Simulation summary

r2SCAN meta-GGA predicts that cubic Mn3Ni (Fm-3m, #225) has a mean atomic volume of 13.3 Å^3/atom.
r2SCAN+rVV10 predicts that La5C2I9 (Iba2) has a mean atomic volume of 36.3 Å^3/atom.
r2SCAN+rVV10 gives CoFeO2(OH)2 (Pm) a mean atomic volume of 7.6 Å^3/atom.
DFT (PBE) gives hexagonal TmOs3B2 (P6/mmm, #191) a mean atomic volume of 13.3 Å^3/atom.
r2SCAN meta-GGA predicts that tetragonal LiEuN (P42/mmc, #131) has a mean atomic volume of 16.4 Å^3/atom.
r2SCAN meta-GGA predicts that orthorhombic Y2NiAu (Amm2, #38) (no spin) has a mean atomic volume of 22.1 Å^3/atom.
r2SCAN meta-GGA gives monoclinic Li4OsO5 (C2/c, #15) a mean atomic volume of 8.6 Å^3/atom.
r2SCAN meta-GGA predicts that 2H-MoTe2 (P63/mmc, #194) has a mean atomic volume of 27.0 Å^3/atom. When it is measured, the volume is 24.96 Å³/atom (diffraction).
r2SCAN+rVV10 predicts that trigonal CdSi4P4Cl2 (P-3m1, #164) has a mean atomic volume of 21.6 Å^3/atom.
r2SCAN+U gives rhombohedral Cs2NaCeF6 (R-3m, #166) a mean atomic volume of 20.7 Å^3/atom.
r2SCAN meta-GGA gives cubic CsBiKrF6 (F-43m, #216) a mean atomic volume of 27.8 Å^3/atom.
r2SCAN meta-GGA gives Th2Pd2In (P4/mbm) a mean atomic volume of 24.0 Å^3/atom.
r2SCAN meta-GGA gives TlSr(NO2)3 (Cm) a mean atomic volume of 16.5 Å^3/atom.
DFT (PBE) gives ScSnSeSCl (Pnma) (no spin) a mean atomic volume of 27.4 Å^3/atom.
DFT (PBE) predicts that Hf4TaCuAu4 (P4/n) has a mean atomic volume of 18.8 Å^3/atom.
r2SCAN+rVV10 gives hexagonal LiMgC2N (P63mc, #186) a mean atomic volume of 10.3 Å^3/atom.
DFT (PBE) gives tetragonal Pt2MnGa a mean atomic volume of 14.9 Å^3/atom.
r2SCAN+rVV10 gives Rb2PaTaSe6 (P63mc) (no spin) a mean atomic volume of 30.9 Å^3/atom.
r2SCAN+rVV10 gives tetragonal RbV2HTe2 (P4/mmm, #123) a mean atomic volume of 23.2 Å^3/atom.
DFT (PBE) predicts that Ni7As (Fm-3m) has a mean atomic volume of 11.2 Å^3/atom.
r2SCAN+D4 predicts that tetragonal TiI2F2 (I4/mmm, #139) has a mean atomic volume of 25.8 Å^3/atom.
HSE06 hybrid DFT predicts that cubic Rb6TaNbSe8 (F-43m, #216) has a mean atomic volume of 74.0 Å^3/atom.
r2SCAN meta-GGA gives hexagonal Ca2PtGe3 (P6/mmm, #191) a mean atomic volume of 21.8 Å^3/atom. In experiments on it, the volume is 21.75 Å³/atom (diffraction).
r2SCAN+rVV10 predicts that CaB2O4 (Pbcn) (no spin) has a mean atomic volume of 10.8 Å^3/atom. In experiments on CaB2O4 (Pbcn), the volume is 10.98 Å³/atom (diffraction).
r2SCAN meta-GGA predicts that hexagonal Ba2ZnSi3 (P6/mmm, #191) has a mean atomic volume of 25.8 Å^3/atom.
r2SCAN meta-GGA predicts that monoclinic LaWN3 (C2/m, #12) has a mean atomic volume of 19.5 Å^3/atom.
r2SCAN+U gives monoclinic Ra3Fe4MoO12 (C2, #5) a mean atomic volume of 17.6 Å^3/atom.
r2SCAN meta-GGA gives hexagonal Pt2TiGa (P63/mmc, #194) a mean atomic volume of 16.0 Å^3/atom.
r2SCAN meta-GGA gives orthorhombic ThGe2 (Cmmm, #65) a mean atomic volume of 23.5 Å^3/atom.
r2SCAN+U predicts that tetragonal PbVO4 (I41/a, #88) has a mean atomic volume of 12.5 Å^3/atom.
r2SCAN meta-GGA predicts that orthorhombic AgBS3 (Pna21, #33) has a mean atomic volume of 18.4 Å^3/atom.
DFT (PBE) predicts that rhombohedral RbBiF6 (R-3, #148) has a mean atomic volume of 19.2 Å^3/atom. Measurements on it find a volume of 16.93 Å³/atom (diffraction).